Computed values

| Formula | Symmetry | Method | Result | measured |
|---|---|---|---|---|
| triclinic KLi<sub>4</sub>NbO<sub>5</sub> | P-1 | DFT-r2SCAN | modulus of elasticity in shear 47.3 GPa; E-modulus 117 GPa; Poisson coefficient 0.24; density 3.34 g/cm^3; hydrostatic bulk modulus 71.8 GPa; Ranganathan–Ostoja-Starzewski anisotropy index 0.53 | - |
| orthorhombic W<sub>3</sub>Al | Cmmm | DFT-r2SCAN | average W Bader charge -0.41 e; average Al Bader charge 1.23 e | - |
| TiIr | Pm-3m | DFT-r2SCAN | ε″ (interband, 0.5 eV) 59; ε″ (interband, 0.75 eV) 34; ε″ (interband, 1 eV) 24; ε″ (interband, 1.25 eV) 18; ε″ (interband, 1.5 eV) 14; ε″ (interband, 2 eV) 17 | - |
| BaPdPtO6 | P312 | DFT-r2SCAN | conduction-band effective mass 2.10 m0 | - |
| MnFeIrSi | F-43m | DFT-r2SCAN | per-atom electron population of the occupied Si(3p) states 3.1; centre of gravity of the occupied Si 3p states with respect to the Fermi energy -5.22 eV | - |
| C10H8N2S2 | P21/c | r2SCAN+rVV10 | conduction-band effective mass at 13° from the a axis 1.1 m0; b-axis electron effective mass 2.5 m0; electron mass 13° off the ab-plane normal 5.6 m0 | - |
| cubic MnNiRuAl | F-43m | DFT-r2SCAN | average Mn Bader charge 0.67 e; average Ni Bader charge -0.76 e; average Ru Bader charge -1.76 e; average Al Bader charge 1.86 e | - |
| triclinic C<sub>8</sub>H<sub>12</sub>N<sub>8</sub>O<sub>5</sub> | P-1 | r2SCAN+rVV10 | electron effective mass m<sub>e</sub>* at 9° to [11−1] 5.3 m0; electron effective mass m<sub>e</sub>* at 24° to [111] 8.2 m0; m<sub>e</sub>* at 26° from the (010) plane normal 17 m0 | - |
| rhombohedral Ir<sub>3</sub>Zn<sub>2</sub>Ga<sub>2</sub> | R-3m | DFT-r2SCAN | ε″ (interband, 3 eV) 7.1; ε″ (interband, 5 eV) 7.4 | - |
| BaCu4Si2 | Cmmm | DFT-r2SCAN | DOS at E<sub>F</sub> 0.39 per eV per atom | - |
| tetragonal Nb<sub>2</sub>Pt<sub>9</sub>Al | P4/mmm | DFT-r2SCAN | unscreened Drude plasma energy 2.51 eV; smallest principal value of unscreened ħω_p 1.94 eV; solar absorptivity of the opaque material 41 %; VLT (10 nm film) 12 %; bandwidth of hyperbolic dispersion 0.00 eV; average interband dielectric loss factor ε″ over the 800–2500 nm band 35 | - |
| rhombohedral ZnSiAs<sub>2</sub> | R3m | DFT-HSE06 | computed bandgap energy 0.00 eV | ZnSiAs2 (I-42d): band gap 1.7 eV |
| Ta3TeBr4Cl3 | P3m1 | r2SCAN+rVV10 | V<sub>zz</sub> at the Ta nucleus -15.8 ×10²¹ V/m²; quadrupole asymmetry parameter for tantalum 0.24; magnitude of the Ta quadrupole coupling constant 1213 MHz; highest-frequency Ta NQR line 258 MHz; V<sub>zz</sub> at the Te nucleus 3.32 ×10²¹ V/m²; quadrupole asymmetry parameter for tellurium 0.00 | - |
| orthorhombic GeS | Pnma | r2SCAN+rVV10 shifted to the HSE06 gap | refractive index along the a axis at 589 nm 3.87; index of refraction along b at a wavelength of 589 nm 3.69; index of refraction along c at a wavelength of 589 nm 3.67 | refractive index 3.5 (single crystal, 298 K, zero-frequency limit, electronic part only), refractive index 3.267 (at 589 nm) |
| BaAs | Immm | r2SCAN+rVV10 | per-atom electron population of the occupied Ba(5p) states 6.0; occupied Ba 5p band center relative to the valence band maximum -13.76 eV; per-atom electron population of the occupied As(4s) states 1.8; occupied As 4s band center relative to the valence band maximum -10.05 eV; per-atom electron population of the occupied As(4p) states 4.5; occupied As 4p band center relative to the valence band maximum -2.07 eV | - |
| Y5CSe4 | I4/m | DFT-r2SCAN | bandwidth of hyperbolic dispersion 0.00 eV; average interband dielectric loss factor ε″ over the 800–2500 nm band 5.0 | - |